Formula, Space group, Case, expt., Theory, Remark, Result
rhombohedral Ba₃In₄O₉, R3̄, -, -, r2SCAN+rVV10, -, calculated band gap 2.2 eV
MgAgInGa, Cm, -, -, PBEsol, -, formation energy -0.1 eV per atom
argutite (GeO₂), -, -2% uniaxial deformation along [001], unstrained GeO2 (P42/mnm): volume = 9.21 Å³/atom (diffraction), PBEsol, -, volume 9 Å³ per atom
orthorhombic MoNiGe, Imma, -, -, PBEsol, -, "density of states within about 0.2 eV of the Fermi level 0.646 states/eV per atom; shear modulus (Hill average) 107.0 GPa; Young's modulus (Hill average) 279.1 GPa; Drude plasma energy (mean over directions) 2.922 eV; resistivity times mean free path, ρλ (mean over directions) 17.41 10⁻¹⁶ Ω m²; Poisson's ratio (Hill average) 0.303"
KAuSe2, P4/mbm, -3% biaxial strain in the (100) plane, -, BEEF-vdW, -, "energy relative to the unstrained cell 9.608 meV/atom; mean in-plane stress, positive in tension -1.753 GPa"
hexagonal Cu₃Sn, P6₃/mmc, shear strain of +0.75% between the [11̄00] and [112̄0] directions, -, PET-OMAD-S (machine-learned potential), without LO-TO splitting, highest zone-center phonon 217 cm⁻¹
tetragonal Na₂AsF₅, I4mm, -, -, PET-MAD-S 1.6 (machine-learned potential), -, lowest optical phonon at the zone centre (negative if imaginary) -117.4 cm⁻¹
rhombohedral BaAu₂In, R3̄m, -, -, PET-OMat-S (machine-learned potential), -, formation energy -0.6 eV per atom
cubic Sc₃TaO, Pm3̄m, -, -, N12-SX, -, calculated band gap 0.0 eV
SnGe9, I-4m2, -, -, PBEsol, -, lowest optical phonon at the zone centre (negative if imaginary) 48.40 cm⁻¹
PbSb2O6-type CaSb2O6, P-31m, -1.5% biaxial strain in the (0001) plane, -, HSE06@PBE, -, calculated smallest direct gap 5.225 eV
BaPt4Mg, F-43m, -, -, PET-OMat-S (machine-learned potential), -, longitudinal speed of sound in a polycrystal 3.279 km/s; transverse speed of sound in a polycrystal 1.089 km/s; elastic Debye temperature 136.2 K
Cu6Si2N, Fm-3m, -, -, r2SCAN-L, doubtful, density of states within about 0.2 eV of the Fermi level 0.421 states/eV per atom
orthorhombic NiSn₂, Pnnm, -, -, AM05, -, formation energy -0.2 eV per atom
monoclinic Sc₅InN₆, P2/m, -, -, PBEsol, without LO-TO splitting, highest zone-center phonon 637 cm⁻¹
rhombohedral Nb₂Ni₃Co, R3̄m, at 5 GPa, -, PBEsol, -, calculated band gap 0.0 eV
orthorhombic La₂PdZn, Amm2, -, -, PET-OMAD-S (machine-learned potential), doubtful: it relaxed to a cell whose proportions differ from the given one's by over 8%, formation energy -0.6 eV per atom
triclinic InSb₂Te, P1̄, "biaxial ε_∥ = -1.5%, (010) plane", -, PBEsol, -, volume 29 Å³ per atom
orthorhombic ScAl₃N₄, Amm2, "uniaxial [010] strain of -2.4%, laterally clamped", -, DD-r2SCANH, -, calculated band gap 4.7 eV
cubic PdAl₂, Fm3̄m, -, -, HSE12, -, density of states within about 0.2 eV of the Fermi level 0.311 states/eV per atom; mean Fermi velocity 13.14 10⁵ m/s
tetragonal YScGa, P4/nmm, -, -, HSEsol, -, calculated band gap 0.0 eV
trigonal Mg₃SnS₂Te₂, P3m1, at 6 GPa, -, PET-OMat-S (machine-learned potential), -, lowest optical phonon at the zone centre (negative if imaginary) -43.13 cm⁻¹
Zr5MoN6, P-6m2, -, -, r2SCAN+SOC, -, formation energy -1.6 eV per atom
rutile SnO₂, -, -, "a = 4.761, c = 3.201 Å (tetragonal, polycrystal, minority phase in sintered SnTe pellet, powder XRD Rietveld), density = 6.9 g/cm³ (cassiterite, average for mineral)", HSE06, -, lattice constant a 4.755 Å; lattice constant c 3.188 Å; density 6.942 g/cm³; mean distance to the nearest neighbour 2.059 Å; mean distance from Sn to its 6 nearest neighbours 2.059 Å
trigonal RbNaZn₂P₂, P3̄m1, -, -, r2SCAN, without LO-TO splitting, highest zone-center phonon 329 cm⁻¹
rhombohedral InGa₂AlO₆, R3̄, at 10 GPa, -, r2SCAN, -, lowest optical phonon at the zone centre (negative if imaginary) 121.1 cm⁻¹; mean lattice thermal conductivity at 300 K 9.123 W/(m K); lattice thermal conductivity across the c axis at 300 K 9.518 W/(m K); mean lattice thermal conductivity at 300 K with a single isotope of each element 9.143 W/(m K)
tetragonal KInS₂, I4̄m2, -, -, PBEsol, -, lowest optical phonon at the zone centre (negative if imaginary) 75.69 cm⁻¹; mean electronic relative permittivity 4.992; mean lattice thermal conductivity at 300 K 2.363 W/(m K); lattice thermal conductivity across the c axis at 300 K 3.034 W/(m K); lattice thermal conductivity along the c axis at 300 K 1.021 W/(m K); mean lattice thermal conductivity at 300 K with a single isotope of each element 2.375 W/(m K)
tetragonal RhAg₄, I4/m, -1.2% uniaxial deformation along [001], -, PBEsol, -, volume 16 Å³ per atom
Ba4Pt2ZnCuSb4, Imm2, -, -, vdW-DF-C09, -, density of states within about 0.4 eV of the Fermi level 0.234 states/eV per atom
B20 PtAl, P2₁3, -, -, EAM (force field), without LO-TO splitting, highest zone-center phonon 308 cm⁻¹
rock-salt InN, Fm3̄m, -0.5% uniaxial deformation along [111], unstrained InN (P63mc): volume = 15.39 Å³/atom (diffraction), PBEsol, -, volume 13 Å³ per atom
LaCo3Pd2, Cmmm, -3% uniaxial strain along [010], -, PBEsol, -, "density of states within about 0.2 eV of the Fermi level 1.024 states/eV per atom; spin polarisation near the Fermi level -65.74 %; largest spin moment on one atom 1.559 μB; energy relative to the unstrained cell 7.710 meV/atom; uniaxial stress, positive in tension -5.152 GPa"